First-principles data

Crystal & Space group & System & Functional & Result & expt. \\
\hline
wurtzite GaN & P63mc & - & HSE06 hybrid DFT & theoretical smallest direct band-gap energy Eg,dir 3.20 eV & band gap 3.4 eV (wurtzite, at Γ) \\
CsRb2KS4 & P3m1 & - & derived from G0W0 from HSE06 & G0W0 correction to the HSE06 band gap 1.54 eV & - \\
skutterudite-type NiSb3 & - & - & HSE06 hybrid DFT & theoretical energy band gap 0.00 eV & - \\
Ra2LuBiO6 & Fm-3m & - & r2SCAN meta-GGA & energy required to liberate one O2 molecule 4.27 eV per molecule; mass loss as O2 in the first decomposition step 1.7 % & - \\
TiNiSi-type MnNiSi & - & - & DFT (PBE) & max. atomic moment 2.69 μ_B; μ0M 0.91 T; unsigned degree of spin polarisation at EF 50 %; ferromagnetic stabilization energy relative to the lowest competing magnetic order 101 meV per magnetic atom & saturation moment per atom 0.8733 μB (saturation magnetization) \\
K2CaY2Se5 & R3m & compare: mixture & LDA against the same mixture & LDA energy relative to the mixture of competing phases 42 meV per atom & - \\
tetragonal Ca5 Fe3 O10 & P4/mmm, tetragonal & - & r2SCAN meta-GGA & density ρ 4.02 g/cm3; decomposition energy (negative if stable) 35 meV per atom; cohesive energy (E_coh) 5.46 eV per atom; DOS at EF 0.06 per eV per atom & - \\
orthorhombic Cu1 Fe1 I3 & C2221, orthorhombic & - & r2SCAN+rVV10 & compression modulus 21 GPa & - \\
BaNi2P4 & C2/m & no spin & r2SCAN meta-GGA & theoretical energy band gap 0.00 eV & - \\
hexagonal As1 K1 Zn1 & P63/mmc, hexagonal & - & r2SCAN meta-GGA & ΔEf -0.61 eV per atom & - \\
trigonal I6 Mg2 Th1 & P3m1, trigonal & - & r2SCAN+rVV10 & ΔEf -1.22 eV per atom & - \\
orthorhombic Ce1 Hg1 Rb1 Se3 & Cmcm, orthorhombic & - & r2SCAN+rVV10 & theoretical smallest direct band-gap energy Eg,dir 0.47 eV & - \\
tetragonal O6 Pb1 Tc2 & P4/mmm, tetragonal & - & r2SCAN meta-GGA & volume per atom 12.8 A^3/atom & - \\
monoclinic Li1 S2 Sc1 & P2/m, monoclinic & - & r2SCAN meta-GGA & net magnetization 0.00 μ_B/atom & - \\
Cs3AgCoO4 & Immm & - & r2SCAN meta-GGA & net magnetization 0.00 μ_B/atom & - \\
trigonal sodium bismuth tetrafluoride & P3, trigonal & - & r2SCAN meta-GGA & density ρ 6.50 g/cm3; decomposition energy (negative if stable) -38 meV per atom; cohesive energy (E_coh) 3.91 eV per atom & - \\